First-principles data

1. brownmillerite Ba₂In₂O₅: PBEsol cell length a 16.53 Å, length of lattice vector b 6.135 Å, cell parameter along the c axis 5.955 Å, crystallographic density Dx 6.426 g/cm³, mean nearest-neighbour distance 2.208 Å; vs experiment: a = 16.754, b = 6.105, c = 5.973 Å (diffraction, on the paper's own axes)
2. W2Mo2S7Se [Pm]: PBE+D3(BJ) cell length a 5.483 Å, length of lattice vector b 3.168 Å, cell parameter along the c axis 12.20 Å, crystallographic density Dx 6.759 g/cm³, mean nearest-neighbour distance 2.411 Å, conventional unit cell angle β 90.05 degrees
3. Ho₃CdNiS₇ [P6₃, #173]: PBE cell length a 9.692 Å, cell parameter along the c axis 6.127 Å
4. HfZr₂SiO₈ [C2/m, #12], -2% uniaxial strain along [100]: PBEsol cell length a 9.050 Å, length of lattice vector b 6.235 Å, cell parameter along the c axis 4.780 Å, crystallographic density Dx 6.366 g/cm³, mean nearest-neighbour distance 1.910 Å, shortest O nearest-neighbour distance 1.818 Å
5. GeScSb₃S₇ [P3m1, #156], -1% uniaxial strain along [0001]: rVV10 cell length a 3.914 Å, cell parameter along the c axis 21.34 Å, crystallographic density Dx 4.148 g/cm³, mean nearest-neighbour distance 2.683 Å, shortest S nearest-neighbour distance 2.535 Å, maximum distance from S to its first-shell neighbors 2.979 Å
6. Ba₃Zr₂S₄Te₃ [I4mm, #107], at 2 GPa: PBE cell length a 5.057 Å, cell parameter along the c axis 28.89 Å, crystallographic density Dx 4.968 g/cm³, mean nearest-neighbour distance 2.756 Å, shortest Zr nearest-neighbour distance 2.342 Å, maximum distance from Zr to its first-shell neighbors 2.723 Å
7. InAlP₂ [F-43m, #216]: PBEsol cell length a 11.34 Å, crystallographic density Dx 3.716 g/cm³, mean nearest-neighbour distance 2.417 Å
8. Ti₈C₅ [R-3m, #166], -1.5% biaxial strain in the (0001) plane: r²SCAN cell length a 6.035 Å, cell parameter along the c axis 14.98 Å, crystallographic density Dx 4.671 g/cm³, mean nearest-neighbour distance 2.101 Å, shortest C nearest-neighbour distance 2.093 Å, maximum distance from C to its first-shell neighbors 2.147 Å; vs experiment: unstrained Ti8C5 (trigonal ordered, R-3m): a = 6.115, c = 14.9 Å
9. NbW₂MoS₈ [P3m1, #156], at 4 GPa: PBE+D3(BJ) cell length a 3.152 Å, cell parameter along the c axis 23.18 Å, crystallographic density Dx 6.768 g/cm³, mean nearest-neighbour distance 2.405 Å, shortest W nearest-neighbour distance 2.400 Å, maximum distance from W to its first-shell neighbors 2.401 Å
10. TaNbCo6 [P4/mmm]: PBE cell length a 3.631 Å, cell parameter along the c axis 7.262 Å, crystallographic density Dx 10.88 g/cm³, mean nearest-neighbour distance 2.567 Å
11. huntite-type GdGa₃B₄O₁₂: PBE+U cell length a 9.575 Å, cell parameter along the c axis 7.582 Å
12. SC16 GaAs [Pa-3]: PBEsol cell length a 6.930 Å, crystallographic density Dx 5.774 g/cm³, mean nearest-neighbour distance 2.427 Å; vs experiment: GaAs (F-43m): density = 5.31 g/cm³ (crystalline)
13. TaTe4 [P4/mcc]: PBEsol cell length a 6.488 Å, cell parameter along the c axis 6.772 Å, crystallographic density Dx 8.053 g/cm³, mean nearest-neighbour distance 2.861 Å, shortest Te nearest-neighbour distance 2.861 Å, maximum distance from Te to its first-shell neighbors 3.262 Å; vs experiment: a = 6.515, c = 6.811 Å (X-ray diffraction)
14. Sb₂Se₂Te, two-dimensional (2D) nanosheet: r²SCAN cell length a 4.125 Å, mean nearest-neighbour distance 2.912 Å, thickness excluding van der Waals radii 6.949 Å
15. Mn₂PAs [Pmn2₁, #31]: PBEsol cell length a 3.231 Å, length of lattice vector b 5.300 Å, cell parameter along the c axis 5.874 Å, crystallographic density Dx 7.125 g/cm³, mean nearest-neighbour distance 2.285 Å, shortest As nearest-neighbour distance 2.336 Å
16. Al₂Ga₂P₃As [Pm, #6], at 2 GPa: PBEsol cell length a 6.348 Å, length of lattice vector b 3.855 Å, cell parameter along the c axis 6.671 Å, crystallographic density Dx 3.675 g/cm³, mean nearest-neighbour distance 2.354 Å, shortest Ga nearest-neighbour distance 2.346 Å
17. Lu₂ZrN₂S₂ [P-6m2, #187]: PBE cell length a 3.564 Å, cell parameter along the c axis 11.57 Å, crystallographic density Dx 6.959 g/cm³, mean nearest-neighbour distance 2.427 Å
18. GaSiTaO6 [P42nm], at 7.5 GPa: PBE cell length a 4.495 Å, cell parameter along the c axis 8.722 Å, crystallographic density Dx 7.062 g/cm³, mean nearest-neighbour distance 1.829 Å
19. Ta3Ni2Zn [Fd-3m]: PBE cell length a 11.26 Å
20. Li₈MnAg₄ [Fmm2, #42]: PBE cell length a 13.48 Å, length of lattice vector b 13.54 Å, cell parameter along the c axis 9.644 Å
21. Cu₂AsBr [P3m1, #156], -1.5% uniaxial strain along [11-20]: PBEsol cell length a 3.569 Å, cell parameter along the c axis 7.265 Å, crystallographic density Dx 5.919 g/cm³, mean nearest-neighbour distance 2.326 Å, shortest Cu nearest-neighbour distance 2.249 Å, maximum distance from Cu to its first-shell neighbors 2.473 Å
22. Sn₂Ge₂SSe₃ [Pm, #6]: r²SCAN+rVV10 cell length a 4.571 Å, length of lattice vector b 3.912 Å, cell parameter along the c axis 11.16 Å, crystallographic density Dx 5.423 g/cm³, mean nearest-neighbour distance 2.580 Å, conventional unit cell angle β 90.02 degrees
23. zinc blende ZnTe: PBE cell length a 6.177 Å, crystallographic density Dx 5.439 g/cm³, mean nearest-neighbour distance 2.675 Å, shortest Zn nearest-neighbour distance 2.675 Å, maximum distance from Zn to its first-shell neighbors 2.675 Å; vs experiment: a = 6.101 Å (zincblende, 298 K), density = 5.72 g/cm³ (cubic, 298 K)
24. NbTi3Si2Ge2 [Pmmm], +1.5% uniaxial strain along [010]: PBEsol cell length a 3.603 Å, length of lattice vector b 4.552 Å, cell parameter along the c axis 7.481 Å, crystallographic density Dx 5.928 g/cm³, mean nearest-neighbour distance 2.589 Å, shortest Si nearest-neighbour distance 2.595 Å
25. Sr₂HfTiO₆ [Amm2, #38], -1.5% biaxial strain in the (001) plane: r²SCAN cell length a 7.832 Å, length of lattice vector b 5.638 Å, cell parameter along the c axis 5.834 Å, crystallographic density Dx 6.415 g/cm³, mean nearest-neighbour distance 2.067 Å, maximum distance from Ti to its first-shell neighbors 1.896 Å
26. V2H [C2/m]: PBE cell length a 4.436 Å, length of lattice vector b 2.953 Å, cell parameter along the c axis 4.452 Å, crystallographic density Dx 5.905 g/cm³, mean nearest-neighbour distance 1.793 Å, conventional unit cell angle β 97.17 degrees; vs experiment: a = 4.457, b = 3.002, c = 4.476 Å (powder, 300 K, on the paper's own axes)
27. W₂Co₂CS [Pmn2₁, #31], +2% uniaxial strain along [010]: PBE cell length a 3.846 Å, length of lattice vector b 5.344 Å, cell parameter along the c axis 6.684 Å, crystallographic density Dx 12.80 g/cm³, mean nearest-neighbour distance 2.052 Å, shortest Co nearest-neighbour distance 1.938 Å
28. SrZrO₃ [Pnma, #62], +2.25% biaxial strain in the (001) plane: PBEsol cell length a 5.947 Å, length of lattice vector b 8.346 Å, cell parameter along the c axis 5.652 Å, crystallographic density Dx 5.371 g/cm³, mean nearest-neighbour distance 2.186 Å, shortest O nearest-neighbour distance 2.096 Å; vs experiment: SrZrO3 (perovskite, Pnma): a = 4.101 Å (on the paper's own axes); unstrained SrZrO3 (orthorhombic-I perovskite, Pnma): density = 5.46 g/cm³ (298 K, theoretical density)
29. BaCaTi₂O₆ [P4/mmm, #123], +1.6% uniaxial strain along [110]: r²SCAN cell length a 3.956 Å, cell parameter along the c axis 7.817 Å, crystallographic density Dx 5.012 g/cm³, mean nearest-neighbour distance 2.108 Å, shortest Ba nearest-neighbour distance 2.770 Å, maximum distance from Ba to its first-shell neighbors 2.857 Å
30. Bi2RuFeO6 [R3], +1.6% uniaxial strain along [0001]: r²SCAN cell length a 5.605 Å, cell parameter along the c axis 13.94 Å, crystallographic density Dx 8.815 g/cm³, mean nearest-neighbour distance 2.076 Å, shortest Fe nearest-neighbour distance 1.973 Å, maximum distance from Fe to its first-shell neighbors 2.133 Å
31. TmLaMn₂Ag₄ [Cmcm, #63]: PBE cell length a 4.555 Å, length of lattice vector b 16.80 Å, cell parameter along the c axis 9.195 Å
32. GeBi₄Te₇ [P-3m1, #164], at 4 GPa: rev-vdW-DF2 cell length a 4.280 Å, cell parameter along the c axis 23.13 Å, crystallographic density Dx 8.155 g/cm³, mean nearest-neighbour distance 3.028 Å; vs experiment: GeBi4Te7 (P-3m1) at ambient pressure: a = 4.36, c = 23.92 Å (powder XRD); GeBi4Te7 (hexagonal, P-3m1) at ambient pressure: density = 7.61 g/cm³